Calculations on ordered Ge<sub>0.25</sub>Sn<sub>0.75</sub>O<sub>2</sub> (Cmmm, No. 65) with MACE-MPA-0 (machine-learned potential) yield a volume of 12 Å³ per atom.
With PBEsol, we obtain for AlGa<sub>2</sub>Sb<sub>3</sub> (I-4m2, No. 119) a volume of 29 Å³ per atom.
Measurements on unstrained Fe3Ge (P63/mmc) find a volume of 12.21 Å³/atom (diffraction). With PET-OMat-S (machine-learned potential), we obtain for Fe<sub>3</sub>Ge (Pm-3m, No. 221) (under uniaxial strain of -0.5% in the [110] direction) a volume of 12 Å³ per atom.
In the lab, ScKF4 (C2/m) shows a volume of 16.71 Å³/atom (293 K, diffraction). With SCAN, we obtain for ScKF<sub>4</sub> (I-4m2, No. 119) a volume of 16 Å³ per atom.
With PBEsol, we obtain for ordered Mg<sub>0.25</sub>Cd<sub>0.5</sub>Zn<sub>0.25</sub>Te (P3m1, No. 156) a volume of 32 Å³ per atom.
Calculations on ordered CuIn<sub>0.5</sub>Al<sub>0.5</sub>S<sub>2</sub> (P-3m1, No. 164) with r2SCAN yield a volume of 21 Å³ per atom.
Calculations on ordered Cd<sub>0.5</sub>Zn<sub>0.5</sub>Te (P3m1, No. 156) (under uniaxial strain of -1% in the [11-20] direction) with PBE yield a volume of 33 Å³ per atom.
With PBE, we obtain for Nb<sub>2</sub>ScYO<sub>8</sub> (P1, No. 1) (under uniaxial strain of -1% in the [010] direction) a volume of 12 Å³ per atom.
Measurements on unstrained TaN (P-6m2) find a volume of 10.78 Å³/atom (diffraction). With PBEsol, we obtain for theta-TaN (P-6m2, No. 187) ((0001) in-plane biaxial strain of -2.4%) a volume of 10 Å³ per atom.
Calculations on ordered Si<sub>0.5</sub>Ge<sub>0.5</sub> (Ama2, No. 40) with PBE+rVV10L yield a volume of 22 Å³ per atom.
With PBE, we obtain for AlAgLa<sub>2</sub> (P4/mmm, No. 123) (pressurized to 6 GPa) a volume of 25 Å³ per atom.
Calculations on InFe<sub>2</sub>O<sub>4</sub> (R-3m, No. 166) ((0001) in-plane biaxial strain of -1.5%) with PET-OMat-S (machine-learned potential) yield a volume of 12 Å³ per atom.
With PBE, we obtain for Lu2Mn3B2P4 (Cmmm) a volume of 13 Å³ per atom.
Calculations on TiSiO<sub>4</sub> (C2, No. 5) with PBEsol yield a volume of 21 Å³ per atom.
Calculations on ordered ZnS<sub>0.5</sub>Te<sub>0.5</sub> (P3m1, No. 156) (ordered, space group P3m1, 38% unlike pairs) with PBE yield a volume of 25 Å³ per atom.
With PET-MAD-S 1.6 (machine-learned potential), we obtain for Ga3Al3N4As2 (Pmm2) a volume of 14 Å³ per atom.
Calculations on Zr2VCN2 (P3m1) with PBE yield a volume of 11 Å³ per atom.
With revPBE, we obtain for ordered W<sub>0.125</sub>Mo<sub>0.875</sub>N (Cm, No. 8) (pressurized to 3 GPa) a volume of 10 Å³ per atom.
Calculations on GeScInSe4 (I-4m2, No. 119) with PET-MAD-S 1.6 (machine-learned potential) yield a volume of 24 Å³ per atom.
When Sc3BIn (Pm-3m) is measured, the volume is 18.96 Å³/atom (diffraction). Calculations on antiperovskite Sc<sub>3</sub>BIn with PBEsol yield a volume of 20 Å³ per atom.
Calculations on SiPCl (P1) with PET-MAD-S 1.6+D3(BJ) (machine-learned potential) yield a volume of 26 Å³ per atom.
In experiments on BN (P63/mmc) at ambient pressure, the volume is 9.04 Å³/atom (diffraction). Calculations on hexagonal BN (pressurized to 1.5 GPa) with rev-vdW-DF2 yield a volume of 9 Å³ per atom.
With PBE+D3(BJ), we obtain for AsVSe<sub>4</sub> (P-6m2, No. 187) a volume of 21 Å³ per atom.
Calculations on ordered In<sub>0.5</sub>Ga<sub>0.5</sub>P (P3m1, No. 156) ((0001) in-plane biaxial strain of -0.8%) with PBEsol yield a volume of 22 Å³ per atom.